Calculated properties

We ran PBE+D3(BJ) on a sheet of rhombohedral Sb2Se3 (R-3m) (2 layers) and found that its valence band maximum below the vacuum level is 5.17 eV. When Sb2Se3 (orthorhombic, Pbnm setting, Pnma) is measured, the ionisation energy is 5.13 eV ((100) face, XPS valence band edge and secondary electron cut-off).
When a neutral missing vanadium atom in trigonal WVS3Se (P3m1) (24-atom simulation cell, with respect to the elemental phases) is calculated with vdW-DF (remark: doubtful: it includes the strain energy of another functional's geometry), the defect formation enthalpy ΔHf is 4.87 eV.